formula  space group  case  functional  result
CaSe5Si2  Cmce  ion: Mn2+  a hybrid's calculation of manganese's light (HSE06 ΔSCF on r²SCAN+U's structure, scaled to measurement)  Mn²⁺ emission energy 1.51 eV
C3Si  I-42d  -  r²SCAN  E_form 0.34 eV per atom
Au2CdTm  Fm-3m  -  r²SCAN  atomic volume 20.1 A^3/atom
PbSb2O6-type nickel antimonate  -  -  r²SCAN+U  E_form -1.52 eV per atom
Ca4Ga  Pbcm  -  r²SCAN  atomic volume 36.2 A^3/atom
Ni2HfGa  Fm-3m  (111) surface, no spin  r²SCAN  surface energy per unit area 2.09 J/m²
AlK2La2Nb2O10  I4/mmm  face: (0 0 1)  r²SCAN  weighted surface energy of the Wulff shape 0.49 J/m²; fractional area of the dominant set of symmetry-equivalent faces on the Wulff polyhedron 70 %; equilibrium crystal shape (ECS) flatness 4.3; crystal elongation from the Wulff construction 1; particle sphericity from the Wulff construction 0.65; ΔEf (5 nm particle) -3.043 eV per atom
Na3SbO  Cm  (20-1) surface  r²SCAN+rVV10  surface energy per unit area 0.36 J/m²
B2Fe5Ga  I4/mcm  -  r²SCAN  E_form -0.16 eV per atom
BaCu2Te2  Pnma  -  r²SCAN  ε∞ (r2SCAN) 10.45
RhPd2As6  P21/c  -  r²SCAN  atomic volume 18.4 A^3/atom
orthorhombic sodium chromate  Cmcm  (010) surface plane, non-spin-polarized  r²SCAN  VBM depth below vacuum 7.09 eV